Ca2MgSe3 in Immm | DFT (PBEsol) | longitudinal wave velocity of the polycrystalline aggregate 5.061 km/s | polycrystalline transverse sound velocity 2.967 km/s | θ_D from elastic constants 341.0 K
intermetallic Pd7Cu in Fm-3m | DFT (PBEsol) | K_0 200 GPa
Hf2ZrCo3Zn3In3 in Imm2 | HSE06 hybrid DFT | formation energy from the elements 0.0 eV/atom
MgGeTe2 in R-3m | HSE06 hybrid DFT | computed band gap E_g 0.6 eV
Ta3NbV2C6 (tantalum niobium vanadium carbide) in P4mm | r2SCAN meta-GGA | N(E) within ~0.4 eV of E_F 0.437 states/eV per atom
intermetallic IrAgCu2Al4 in Cmm2 | mBEEF | N(E) within ~0.2 eV of E_F 0.272 states/eV per atom
Rb2TeSOF4 in Cm | r2SCAN+D4 | atomic volume 20 Å3/atom
Ga3AlPSb3 in Cm | sX-LDA | atomic volume 26 Å3/atom
InVO2 (indium vanadium oxide) in R-3m | HSE03 | net magnetization 0.5 Bohr magnetons per atom
KTlPb2Cl6 (potassium thallium lead chloride) in R3, +3% biaxial strain in the (10-10) plane | PET-MAD-S 1.6 (machine-learned potential) | energy relative to the unstrained structure 3.744 meV per atom | direction-averaged in-plane stress σ_ip (positive for tension) 0.596 GPa
Zn5Se3STe in Cm, +1% biaxial strain in the (001) plane | HSE06 hybrid DFT | computed lowest direct band-gap energy E_dir 2.019 eV
ferroelectric LiTaO3 in R3c, +0.8% biaxial strain in the (10-10) plane | DFT (PBEsol) | atomic volume 11 Å3/atom; vs experiment: unstrained LiTaO3 (R3c): volume 10.57 Å³/atom (293 K, diffraction)
intermetallic PdNi2Al in P4/mmm, at 5 GPa | HSE06 hybrid DFT | net magnetization 0.3 Bohr magnetons per atom
NiAlGe in F-43m, at 16 GPa | N12 | softest optical mode frequency at q = 0 (negative if unstable) 263.5 cm-1
intermetallic Y2Ir2Ag in Immm | DFT (PBEsol) | intrinsic resistivity at 300 K 28 micro-ohm cm
LaRu2As2 (lanthanum ruthenium arsenide) in I4/mmm | PET-OMAD-S (machine-learned potential) | K_0 117 GPa
intermetallic HfIn5 in Cmmm | r2SCAN meta-GGA | density 8.861 g/cm^3 | ⟨d_NN⟩ 3.086 Å | lattice parameter along the a axis 4.382 Å | lattice parameter b 14.85 Å | unit cell dimension c 4.333 Å | mean bond length between the In site and its 12 nearest neighbours 3.240 Å
V6Mo3Ti2Cr in Immm | r2SCAN meta-GGA | density 7.229 g/cm^3 | ⟨d_NN⟩ 2.580 Å | lattice parameter along the a axis 4.303 Å | lattice parameter b 6.136 Å | unit cell dimension c 12.90 Å | average nearest-neighbor distance around Cr (CN = 8) 2.559 Å
Ag2HfCl6 (silver hafnium chloride) in R-3 | AM05 | atomic volume 26 Å3/atom
SrAl2O4 (strontium aluminum oxide) in Ama2 | rigid-ion Morse (force field) | softest optical mode frequency at q = 0 (negative if unstable) -42.00 cm-1
KAgPo in P4/nmm | rSCAN | formation energy from the elements -0.6 eV/atom
half-Heusler VNiSb, at 2.5 GPa | CHGNet 0.3.0 (machine-learned potential) | softest optical mode frequency at q = 0 (negative if unstable) 111.5 cm-1
La3ZnIn2 in P4/mmm | BEEF-vdW | atomic volume 30 Å3/atom
PdPtNi2Te8 (palladium platinum nickel telluride) in C2/m | r2SCAN meta-GGA | N(E) within ~0.4 eV of E_F 0.478 states/eV per atom